DFT results

Ag5O5Sb in C2/m
functional: DFT (r2SCAN)
volume: 14 Å³/atom

Yb2AsI in R-3m
functional: r2SCAN+rVV10
volume: 28 Å³/atom

CuPd2Ti in Pmmn
functional: DFT (r2SCAN)
volume: 14 Å³/atom

DyGa3 in R-3m
functional: DFT (r2SCAN)
volume: 19 Å³/atom
lab value: DyGa3 (Pm-3m): volume = 19.48 Å³/atom (diffraction)